First-principles data

Task: estimate the r2SCAN result for Pt-site Sb in Cr3Si-type V₃Pt (1 in every 8 substituted).
Answer: cell length a 4.799 Å, average nearest-neighbor distance at the 12-coordinate dopant site 2.712 Å and change in cell volume per atom 0.991 %

Task: estimate the r2SCAN result for Cu substituting for Al in Mo3Co3Al2 [R32] (1 in 8).
Answer: cell length a 6.939 Å, lattice constant c 7.569 Å, average nearest-neighbor distance at the 13-coordinate dopant site 2.693 Å and change in cell volume per atom -0.604 %

Q: What does r2SCAN+rVV10 give for Si substituting for Te (3-fold site) in GeBi2Te4 [R-3m] (25% Si)?
A: The cell length a is 4.178 Å, the lattice constant c is 40.59 Å, the average nearest-neighbor distance at the 3-coordinate dopant site is 2.734 Å and the change in cell volume per atom is -10.21 %.

Task: estimate the r2SCAN result for Al-site Sn in MgZr₆Al [No. 123] (1 in every 4 substituted).
Answer: cell length a 4.445 Å, lattice constant c 8.848 Å, average nearest-neighbor distance at the 12-coordinate dopant site 3.139 Å and change in cell volume per atom 0.687 %

Q: What does r2SCAN give for Al3B2As5 [I-4m2]?
A: The cell length a is 3.728 Å, the lattice constant c is 27.31 Å, the crystallographic density Dx is 4.176 g/cm³, the mean nearest-neighbor separation is 2.291 Å and the shortest nearest-neighbor distance is 2.183 Å.

Task: estimate the r2SCAN result for Sc₂RhPd [No. 123].
Answer: cell length a 3.190 Å, lattice constant c 6.765 Å, crystallographic density Dx 7.220 g/cm³, mean nearest-neighbor separation 2.803 Å and shortest nearest-neighbor distance 2.786 Å

Q: What does HSE06 give for ScBi₃O₆ [No. 14]?
A: The cell length a is 5.666 Å, the length of lattice vector b is 6.199 Å and the lattice constant c is 9.983 Å.

Task: estimate the r2SCAN result for In substituting for Hg (next to 4 Te) in Cd3Hg2STe4 [R3m] (1 in 8).
Answer: cell length a 4.564 Å, lattice constant c 55.74 Å, average nearest-neighbor distance at the 4-coordinate dopant site 2.836 Å and change in cell volume per atom 0.696 %

As measured, SrCeI4 (C2/c) has b = 14.783 Å (single crystal, single-crystal X-ray diffraction, on the paper's own axes).
Q: What does PBEsol give for SrCeI₄ [No. 15]?
A: The cell length a is 10.07 Å, the length of lattice vector b is 14.59 Å and the lattice constant c is 7.366 Å.

Q: What does r2SCAN give for N-site C (site 3 of 4) in Hf₇ZrN₈ [No. 2] (1 in every 16 substituted)?
A: The cell length a is 3.210 Å, the length of lattice vector b is 7.179 Å, the lattice constant c is 8.501 Å, the average nearest-neighbor distance at the 6-coordinate dopant site is 2.248 Å and the change in cell volume per atom is 0.511 %.

In experiments on Rb2TcF6 (P-3m1), a = 5.949, c = 4.759 Å (single crystal, 200 K, single-crystal X-ray diffraction).
Q: What does r2SCAN give for Rb₂TcF₆ [No. 164]?
A: The cell length a is 5.954 Å and the lattice constant c is 4.757 Å.

Q: What does r2SCAN give for Ca₂PdNi₃As₄ [No. 115]?
A: The cell length a is 4.178 Å and the lattice constant c is 9.642 Å.

Task: estimate the r2SCAN result for As-site Sn in BaZrAs₂O₈ [No. 147] (1 in every 6 substituted).
Answer: cell length a 5.440 Å, lattice constant c 7.578 Å, average nearest-neighbor distance at the 4-coordinate dopant site 1.946 Å and change in cell volume per atom 3.004 %

Q: What does r2SCAN give for Ge substituting for P (site 1 of 4) in Al8P5Sb3 [Amm2] (1 in 20)?
A: The cell length a is 4.037 Å, the length of lattice vector b is 8.127 Å, the lattice constant c is 23.07 Å, the average nearest-neighbor distance at the 4-coordinate dopant site is 2.431 Å and the change in cell volume per atom is 0.380 %.

In the lab, W2C (Pbcn) shows a = 4.719, b = 6.017, c = 5.181 Å (single crystal, single-crystal X-ray diffraction, on the paper's own axes).
Q: What does r2SCAN give for W2C [Pbcn]?
A: The cell length a is 4.721 Å, the length of lattice vector b is 6.077 Å and the lattice constant c is 5.203 Å.

Task: estimate the r2SCAN result for Ni₃Cu [No. 139].
Answer: cell length a 3.497 Å and lattice constant c 13.99 Å